Computed values

| Crystal | Symmetry | System | Theory | Remark | Average volume per atom [Å³ per atom] | experiment |
|---|---|---|---|---|---|---|
| thiospinel nickel cobalt sulfide | - | under biaxial strain of -3.6% in the (110) plane | DFT-PBEsol | - | 13.3 | - |
| Hf2 O8 Ti1 Zr1 | Cmmm | - | DFT-PBEsol | - | 11.9 | - |
| Cu3 In2 Pd1 Sn2 | Pm | - | DFT-PBE | - | 19.4 | - |
| Al2 Ni1 Ru1 | P4/mmm | -0.5% [100] uniaxial strain | WC | - | 12.6 | - |
| Be1 S2 | Cccm | - | DFT-PBEsol | - | 20.6 | - |
| half-Heusler TiPtSn | - | under biaxial strain of -1.5% in the (001) plane | DFT-PBE | - | 19.8 | unstrained TiPtSn (F-43m): volume 19.48 Å³/atom (diffraction) |
| Co5 Pd1 | R32 | -1% [1$\bar{1}$00] uniaxial strain | DFT-PBEsol | - | 11.1 | - |
| Ba1 Ga1 Ge1 H1 | P3m1 | - | DFT-PBE | - | 21.7 | - |
| Si4 Ti1 Zr1 | F222 | - | DFT-PBEsol | - | 15.1 | - |
| aluminum antimonide (AlSb) | Pmmn | under biaxial strain of +0.8% in the (100) plane | SevenNet-0 (machine-learned potential) | doubtful | 23.9 | unstrained AlSb (F-43m): volume 28.86 Å³/atom (diffraction) |
| Cu1 Ir3 Ta1 W1 | R3m | - | DFT (LDA) | - | 14.6 | - |
| 2H-aluminum phosphide | - | pressurized to 1.5 GPa | DFT-PBEsol | - | 20.1 | - |
| orthorhombic tridymite (silica) | C222$_{1}$ | under biaxial strain of -1.6% in the (100) plane | DFT-PBEsol | - | 14.8 | unstrained SiO2 (C2221): volume 15.08 Å³/atom (diffraction) |
| InAlSb2 | P-4m2 | - | DFT-r2SCAN | - | 32.2 | - |
| Cd1 Hg1 S2 | P3m1 | under biaxial strain of -3.6% in the (10$\bar{1}$0) plane | DFT-r2SCAN | - | 25.0 | - |
| Al1 Ga1 In1 P3 | Imm2 | - | GFN1-xTB (tight binding) | - | 23.1 | - |